[rVV10] monoclinic C8H6S2 (P21/c) (remark: without LO-TO splitting): highest zone-center phonon frequency = 3164 cm⁻¹
[PET-OMat-S (machine-learned potential)] cubic Y3GeN (Pm-3m): bulk modulus = 91 GPa
[PBEsol+DMFT] tetragonal Fe-Rh-Cu compound FeRhCu (P4/nmm), using the FeRhPd cell parameters: calculated band gap = 0.0 eV
[GLLB-SC] Hg2MgZn3S6 (Pm): mean electron effective mass = 0.17 electron masses
[WC] Fe2AlB2 (Cmmm), spins up-up-down: density of states within about 0.4 eV of the Fermi level = 0.616 states/eV per atom, spin polarisation near the Fermi level = -3.68 %, largest spin moment on one atom = 1.042 μB, energy relative to the parallel start = 37.66 meV per Fe atom [experiment: Fe2AlB2 (orthorhombic Fe2AlB2 type, Cmmm): ordered moment = 1.4 μB (for Fe, neutron powder diffraction)]
[GGA-PBEsol] tetragonal zirconium hafnium silicide ZrHfSi (I4/mmm): volume = 19 Å³ per atom
[DSH] tetragonal Sc2VAsO8 (I-4), uniaxial [001] strain of +1%: calculated smallest direct gap = 5.470 eV
[DFT-LDA] tetragonal Hf-Pd-Cu compound HfPd2Cu (P4/mmm): volume = 15 Å³ per atom
[vdW-DF2] AuCl3 (P21/c), at 8 GPa: calculated band gap = 0.5 eV
[r2SCAN+rVV10] monoclinic C4Cl6Ge2O4Ru (P21/c), at 2 GPa (remark: doubtful): hole mass (harmonic mean over directions) = 3.265 m_e
[r2SCAN meta-GGA] MgIn2S3 (P-3m1), on the lattice of MgY2S3: density of states within about 0.2 eV of the Fermi level = 0.364 states/eV per atom, shear modulus (Hill average) = 31.33 GPa, Young's modulus (Hill average) = 83.10 GPa, elastic constant C11 = 119.2 GPa, elastic constant C12 = 52.25 GPa, elastic constant C13 = 63.50 GPa
[optB88-vdW] tetragonal Mo-Pd compound MoPd8 (I4/mmm) (remark: doubtful: the average over energy may be far from the value at the Fermi level itself, and can even change the other way): density of states within about 0.2 eV of the Fermi level = 0.887 states/eV per atom
[vdW-DF2] orthorhombic ZrSPo (Pnma), uniaxial [100] strain of +3%: energy relative to the unstrained cell = 5.369 meV/atom, uniaxial stress, positive in tension = 1.855 GPa
[PET-OMAD-S (machine-learned potential)] hexagonal Mg-Ru-Al compound Mg2RuAl (P63/mmc): bulk modulus = 87 GPa
[HSE06+D3(BJ)] trigonal InB7P6As2 (P3m1), (0001) in-plane biaxial strain of +0.8%: calculated band gap = 0.0 eV
[HSE06 hybrid DFT] tetragonal Ti-Mo-Ga compound Ti4MoGa (P4/mcc): lowest optical phonon at the zone centre (negative if imaginary) = -109.2 cm⁻¹
[PET-OMat-S (machine-learned potential)] tetragonal Ti-Nb-Cu-Al compound Ti2NbCu6Al3 (P4/mmm), (001) in-plane biaxial strain of -1.5%: volume = 14 Å³ per atom
[GGA-PBEsol] tetragonal palladium lead arsenide Pd5PbAs (P4/mmm): reflectance at 589 nm = 62.53 %, refractive index at 589 nm = 2.801, extinction coefficient at 589 nm = 3.931, refractive index at 193 nm = 1.621, extinction coefficient at 193 nm = 1.781
[optB88-vdW] hexagonal titanium chromium phosphide TiCrP (P-62m), (0001) in-plane biaxial strain of +2.4%: density of states within about 0.2 eV of the Fermi level = 0.533 states/eV per atom
[optB88-vdW] orthorhombic V-Mn-Ir-Au compound VMnIrAu (Pmmm) (remark: doubtful): density of states within about 0.2 eV of the Fermi level = 0.560 states/eV per atom, mean Fermi velocity = 3.534 10⁵ m/s, spin polarisation near the Fermi level = -57.36 %, largest spin moment on one atom = 2.861 μB
[MACE-MPA-0 (machine-learned potential)] LaYAl2O6 (Imm2): volume = 11 Å³ per atom
[r2SCAN+D3(BJ)] orthorhombic SeO2 (P212121), at 3 GPa: calculated band gap = 3.8 eV
[B1WC] CdHgZn4O6 (P3m1): calculated band gap = 0.3 eV
[LC-ωPBE] trigonal KNiO6I (P312): calculated band gap = 8.5 eV
[GGA-PBEsol] Ba4Sn2Bi5 (P2/m): volume = 37 Å³ per atom
[r2SCAN meta-GGA] tetragonal Ta-Zr-Ru compound Ta6ZrRu (I4/mmm): density of states within about 0.2 eV of the Fermi level = 0.924 states/eV per atom
[DFT-LDA] YCuP2Te6 (P-31c): calculated band gap = 0.2 eV
[HSE06 hybrid DFT] tetragonal Nb-W-Co compound Nb5W4Co (P4/mmm), (100) in-plane biaxial strain of -1.5% (remark: not the ground state; doubtful): volume = 16 Å³ per atom
[GGA-PBEsol] orthorhombic indium gallium aluminum phosphide InGa4AlP6 (Pmm2): hole mass (harmonic mean over directions) = 0.247 m_e
[DFT-LDA] trigonal indium tin gallium fluoride InSnGaF6 (P3): mean electron effective mass = 0.59 electron masses
[GGA-PBEsol] monoclinic Fe-Co-Mn compound Fe2Co3Mn4 (C2/m) (remark: doubtful): net magnetic moment = 0.0 μB per atom
[evGW0@r2SCAN] stannite Cu2ZnSiTe4 (I-42m), +3% biaxial strain parallel to (110), zero out-of-plane strain: calculated smallest direct gap = 0.654 eV [experiment: unstrained Cu2ZnSiTe4 (stannite, I-42m): band gap = 1.47 eV (300 K, direct)]